Relaxed structures from a DFT study of interstitial H in SnO (P4/nmm)

They can include metastable forms and reference structures, such as a clean host or a free molecule. Learned potentials proposed many of the starting structures, and made any amorphous part.

A periodic cell (HO24Sn24, charge -1), relaxed in r2SCAN+rVV10:
49
Lattice="7.5891 -3.7946 4.7668 3.7946 7.5891 -4.7668 -3.7946 7.5891 4.7668" pbc="T T T"
Sn 2.859 2.825 -1.153
Sn 2.845 6.614 -1.152
Sn 6.567 6.666 -1.196
Sn 2.834 10.468 -1.14
O 2.858 0.949 0.014
O 0.947 2.847 -0.023
O 4.754 2.839 -0.014
O 8.551 2.896 0.02
O 2.845 4.711 0.005
O 0.962 6.624 -0.002
O 2.814 8.544 -0.049
O 0.933 10.454 0.007
O 2.836 12.369 0.04
O 0.918 14.236 -0.011
O 6.636 4.735 0.092
O 4.686 6.638 0.052
O 6.567 8.539 0.114
O 4.689 10.44 0.05
Sn 0.94 4.73 1.148
Sn 8.547 4.796 1.139
Sn 0.952 8.531 1.135
Sn 0.946 0.966 1.15
Sn 4.825 0.965 1.194
Sn 4.736 4.72 1.191
Sn 4.685 8.538 1.194
Sn 0.925 12.356 1.179
H 3.135 0.883 2.49
Sn 6.646 -0.939 3.552
Sn 2.778 2.787 3.58
Sn 6.657 2.837 3.56
Sn 2.85 6.591 3.599
Sn 6.632 6.626 3.61
Sn -0.936 6.658 3.639
Sn 6.618 10.448 3.605
Sn 2.861 10.49 3.61
O 2.949 8.54 4.604
O 6.632 -2.815 4.716
O 4.719 -0.905 4.671
O 6.659 0.947 4.705
O 4.734 2.807 4.67
O 6.6 8.535 4.734
O 2.839 4.729 4.808
O 6.661 4.717 4.756
O 4.751 6.582 4.766
O 0.973 6.66 4.785
Sn 4.737 0.952 5.872
Sn 4.737 4.692 5.897
Sn 4.723 8.531 5.872
Sn 0.955 4.76 5.958

A periodic cell (HO24Sn24, charge -1), relaxed in r2SCAN+rVV10 with forces of up to 0.12 eV/Å left:
49
Lattice="7.5891 -3.7946 4.7668 3.7946 7.5891 -4.7668 -3.7946 7.5891 4.7668" pbc="T T T"
Sn 6.644 6.732 -1.162
Sn 2.84 10.474 -1.165
Sn 2.818 2.887 -1.09
Sn 2.837 6.66 -1.147
O 2.809 0.998 0.045
O 8.532 2.846 0.03
O 0.911 2.897 0.038
O 0.948 6.699 0.037
O 4.747 6.7 -0.004
O 2.835 8.577 -0.021
O 0.954 10.48 0.02
O 4.729 2.898 0.051
O 2.84 4.791 0.067
O 6.663 4.765 0.062
O 6.665 8.604 0.125
Sn 8.563 4.798 1.135
Sn 0.85 0.976 1.194
Sn 4.706 1.001 1.22
Sn 0.931 4.796 1.199
Sn 4.758 4.803 1.209
Sn 0.972 8.592 1.178
Sn 4.739 8.591 1.166
Sn 0.953 12.38 1.176
H 2.528 1.063 2.535
Sn 6.623 -0.871 3.599
Sn 2.856 2.875 3.589
Sn 6.644 2.913 3.639
Sn -0.964 6.705 3.645
Sn 6.638 6.673 3.64
Sn 6.604 10.432 3.596
Sn 2.814 6.663 3.675
Sn 2.826 10.476 3.665
O 6.553 -2.817 4.614
O 0.948 2.872 4.743
O 4.764 -0.856 4.793
O 6.653 1.024 4.763
O 4.759 2.909 4.793
O -0.951 4.782 4.774
O 6.651 4.798 4.811
O -2.871 6.666 4.758
O 0.915 6.689 4.827
O 4.748 6.679 4.788
O 2.829 8.562 4.796
O 6.637 8.56 4.796
O 2.837 4.83 4.877
Sn 4.756 1.021 5.964
Sn 0.93 4.774 5.958
Sn 4.739 4.791 5.963
Sn 4.735 8.566 5.954

A periodic cell (HO24Sn24, atomic moments summing to 0.6 μB), relaxed in r2SCAN+rVV10 with forces of up to 0.35 eV/Å left:
49
Lattice="7.5891 -3.7946 4.7668 3.7946 7.5891 -4.7668 -3.7946 7.5891 4.7668" pbc="T T T"
Sn 2.838 2.86 -1.117
Sn 2.859 6.667 -1.14
Sn 6.629 6.673 -1.137
Sn 2.863 10.455 -1.149
O 2.824 0.945 0.017
O 0.924 2.853 0.006
O 8.528 2.855 0
O 2.852 4.764 0.035
O 6.63 4.753 0.007
O 0.953 6.665 0.042
O 4.755 6.674 0.031
O 8.518 6.661 0.016
O 2.866 8.572 0.02
O 0.963 10.459 0.01
O 4.724 2.856 0.051
Sn 0.906 0.928 1.141
Sn 8.533 4.759 1.148
Sn 0.95 12.363 1.14
Sn 4.716 0.97 1.198
Sn 0.957 4.748 1.182
Sn 4.739 4.762 1.198
Sn 0.977 8.573 1.187
Sn 4.767 8.58 1.159
H 2.001 2.072 2.345
Sn 6.629 -0.916 3.615
Sn -0.935 6.659 3.613
Sn 6.64 6.653 3.64
Sn 2.814 10.44 3.645
Sn 6.613 10.434 3.59
Sn 6.639 2.876 3.683
Sn 2.927 2.951 3.715
Sn 2.849 6.66 3.696
O 6.61 -2.828 4.715
O -2.852 6.639 4.704
O 2.876 1.017 4.764
O 6.634 0.963 4.809
O 0.99 2.9 4.762
O -0.944 4.757 4.767
O 6.654 4.784 4.821
O 0.934 6.656 4.819
O 4.76 6.678 4.822
O 2.831 8.553 4.827
O 6.638 8.561 4.773
O 4.78 2.894 4.914
O 2.864 4.801 4.916
Sn 4.752 0.953 5.973
Sn 0.922 4.772 5.973
Sn 4.792 4.815 6.022
Sn 4.754 8.582 5.953
